Simulation summary

Q: What does GGA-PBE give for monoclinic ordered Hg$_{0.5}$Zn$_{0.5}$S (#3)?
A: The calculated E$_{g}$ is 0.57 eV.

Task: estimate the PET-OMat-S (machine-learned potential) result for MgIn2S2Se2 (C2).
Answer: compression modulus 26 GPa

Task: estimate the PBE+D3(BJ) result for CdZnTe2 (P3m1) (+1.5% biaxial strain in the (0001) plane).
Answer: calculated minimum direct band gap 0.778 eV

Task: estimate the GGA-PBE result for tetragonal ordered CsSnCl$_{1.5}$Br$_{1.5}$ (#115).
Answer: electron band mass 0.17 m₀

Q: What does MACE-MPA-0 (machine-learned potential) give for monoclinic In$_{2}$Al$_{4}$PAs$_{5}$ (#8)?
A: The Θ$_{D}$ (elastic) is 308.1 K.

Q: What does DFT-LDA give for zinc-blende ZnS (F-43m) (-2.4% biaxial strain in the (001) plane)?
A: The calculated minimum direct band gap is 2.071 eV.
In the lab, unstrained ZnS (F-43m) shows a band gap of 3.7 eV (295 K, optical transmission).

Task: estimate the r²SCAN result for monoclinic Ba$_{2}$SrTi$_{3}$O$_{9}$ (#8) (-0.5% biaxial strain parallel to (001)).
Answer: electron band mass 0.83 m₀

Task: estimate the HSE result for Li2MnN2 (P-3m1) (+0.75% uniaxial strain along [1-100]).
Answer: net spin moment 0.60 μB/atom

Task: estimate the vdW-DF-cx result for orthorhombic MnTiO$_{2}$Br$_{2}$ (#25) (at the lattice parameters of MnZrO$_{2}$Br$_{2}$) (remark: doubtful: the gap is so narrow that the bands may be crossed or inverted).
Answer: calculated E$_{g}$ 0.06 eV

Task: estimate the PET-OMat-S (machine-learned potential) result for cubic perovskite PbTiO$_{3}$ (4 GPa) (remark: without LO-TO splitting).
Answer: ω$_{max}$(Γ) 483 cm^-1
In the lab, PbTiO3 (tetragonal, P4mm) at ambient pressure shows a highest zone-centre phonon of 794 cm⁻¹ (single crystal, A1(LO3) mode, Raman).

Q: What does GGA-PBEsol give for L12 ThRh$_{3}$?
A: The wavenumber of the lowest-lying optical phonon at the Brillouin zone centre (negative if imaginary) is 113.5 cm^-1.

Task: estimate the GGA-PBEsol result for monoclinic ordered Si$_{2.5}$Ge$_{0.5}$N$_{4}$ (#6) (-3% uniaxial deformation along [100]).
Answer: volume per atom 10.7 Å³/atom

Q: What does GGA-PBE give for monoclinic Cd$_{3}$Hg$_{3}$S$_{4}$Se$_{2}$ (#8) (-0.8% uniaxial deformation along [100]) (remark: doubtful: the gap is so narrow that the bands may be crossed or inverted)?
A: The calculated minimum direct band gap is 0.021 eV.

Q: What does MS2 give for an atomically thin sheet of HfSTe?
A: The density of states N(E) averaged over approximately E$_{F}$ ± 0.2 eV is 0.186 states/eV per atom.

Task: estimate the MACE-MPA-0 (machine-learned potential) result for Nb3TiO8 (P2/m) (remark: without LO-TO splitting).
Answer: ω$_{max}$(Γ) 553 cm^-1

Q: What does rigid-ion Morse (force field) give for BaSrTi2O6 (P4/mmm) (-2.4% uniaxial strain along [110])?
A: The strain energy E$_{s}$ is 5.765 meV atom⁻¹ and the uniaxial normal stress (compression negative) is -6.303 GPa.

Q: What does WC give for rhombohedral Sc$_{3}$YAlN$_{5}$ (#160) (remark: doubtful: it includes the strain energy of another functional's geometry)?
A: The ΔH$_{f}$ is -2.04 eV atom⁻¹.

Q: What does r²SCAN give for rhombohedral CdMnO$_{2}$ (#166) ((0001) biaxial strain, ε$_{∥}$ = +2.4%, ε$_{⊥}$ = 0)?
A: The maximum local spin moment is 4.529 μB.

Task: estimate the r²SCAN result for orthorhombic ZnCd$_{2}$F$_{2}$Br$_{4}$ (#71).
Answer: density 4.330 g/cc and mean NN distance 2.349 Å

Task: estimate the r2SCAN+rVV10 result for MoSSe (P-6m2) (-1% uniaxial strain along [11-20]) (remark: doubtful).
Answer: electron band mass 0.64 m₀

Task: estimate the GGA-PBE result for monoclinic YScGa$_{2}$N$_{4}$ (#8) (9 GPa).
Answer: maximum first-shell N–neighbour separation r$_{max}$ 2.309 Å and volumetric strain -5.567 %

Q: What does SCAN give for trigonal Te$_{2}$SeO$_{9}$ (#164) (12 GPa) (remark: doubtful)?
A: The density of states N(E) averaged over approximately E$_{F}$ ± 0.4 eV is 0.224 states/eV per atom.

Q: What does r²SCAN give for monoclinic YLuTa$_{2}$O$_{8}$ (#3) (+1.2% biaxial strain parallel to (010))?
A: The maximum first-shell Ta–neighbour separation r$_{max}$ is 2.225 Å and the out-of-plane strain normal to (010) is -1.202 %.

Q: What does HSE give for an atomically thin sheet of WTeS?
A: The IP is 5.15 eV.